First-principles data

trigonal Mg$_{2}$BaP$_{2}$ (P$\bar{3}$m1), (10$\bar{1}$0) in-plane biaxial strain of -1.2% / PBE / cell length c: 7.528 Å / D$_{calc}$: 3.297 g/cc / mean nearest-neighbour distance: 2.746 Å / shortest center-to-vertex distance in the P coordination polyhedron: 2.616 Å / longest P bond length in the first coordination shell: 2.651 Å / perpendicular strain ε$_{⊥}$ along the (10$\bar{1}$0) normal: 0.699 %; vs experiment: unstrained Mg2BaP2 (P-3m1): c = 7.58 Å (powder, Guinier X-ray diffraction)
tetragonal YBiO$_{2}$Te (I4mm), uniaxially strained by +1.6% along [100] / PBE+D3(BJ) / cell length c: 12.41 Å / D$_{calc}$: 7.794 g/cc / mean nearest-neighbour distance: 2.496 Å / shortest center-to-vertex distance in the Te coordination polyhedron: 3.384 Å / longest Te bond length in the first coordination shell: 4.309 Å / avg. transverse strain ε$_{T}$: -0.435 %
tetragonal HfSiO$_{4}$ (I4$_{1}$/amd), uniaxially strained by +1.2% along [100] / PBE / cell length c: 5.993 Å / D$_{calc}$: 6.713 g/cc / mean nearest-neighbour distance: 1.723 Å / shortest center-to-vertex distance in the O coordination polyhedron: 1.640 Å / longest O bond length in the first coordination shell: 1.641 Å / avg. transverse strain ε$_{T}$: -0.197 %; vs experiment: unstrained HfSiO4 (hafnon (zircon type), I41/amd): a = 6.572, c = 5.963 Å (synthetic); unstrained HfSiO4 (hafnon, I41/amd): density = 6.97 g/cm³ (calculated from X-ray cell, synthetic)
tetragonal RuSrO$_{3}$ (I4/mcm), uniaxially strained by +2.4% along [100] / PBEsol / cell length c: 7.861 Å / D$_{calc}$: 6.541 g/cc / mean nearest-neighbour distance: 2.088 Å / shortest center-to-vertex distance in the Ru coordination polyhedron: 1.965 Å / longest Ru bond length in the first coordination shell: 1.987 Å / avg. transverse strain ε$_{T}$: -0.759 %; vs experiment: unstrained RuSrO3 (orthorhombic, Pnma): density = 6.484 g/cm³